crystal; space group; functional; remark; highest-frequency Γ mode without LO–TO splitting [cm-1]; lab value
manganese bismuth telluride (Bi₂MnTe₄); R3̄m; BEEF-vdW; without LO-TO splitting; 143; -
mercury telluride (HgTe); F4̄3m; HSE06 hybrid DFT; without LO-TO splitting; 104; HgTe (zinc blende, F-43m): highest zone-centre phonon 116 cm⁻¹ (film, 1.5 K, resonant Raman scattering)